DFT-PBEsol run on MgSn [Pm-3m, No. 221] finished: density ρ = 5.043 g/cm^3, nearest-neighbor distance averaged over all atoms = 3.127 angstrom, a-axis length = 3.611 angstrom, mean distance between the magnesium site and the 8 closest atoms = 3.127 angstrom
DFT-r2SCAN run on monoclinic AlNbO4 [C2/m], +1.6% uniaxial strain along [010] finished: a-axis length = 12.06 angstrom, length of lattice vector b = 3.824 angstrom, c = 6.461 angstrom, density ρ = 4.300 g/cm^3, nearest-neighbor distance averaged over all atoms = 1.860 angstrom, minimum distance from Al to its nearest neighbors = 1.836 angstrom; vs observed: AlNbO4 (C2/m): a = 12.156, b = 3.735, c = 6.489 Å (X-ray powder diffraction, on the paper's own axes)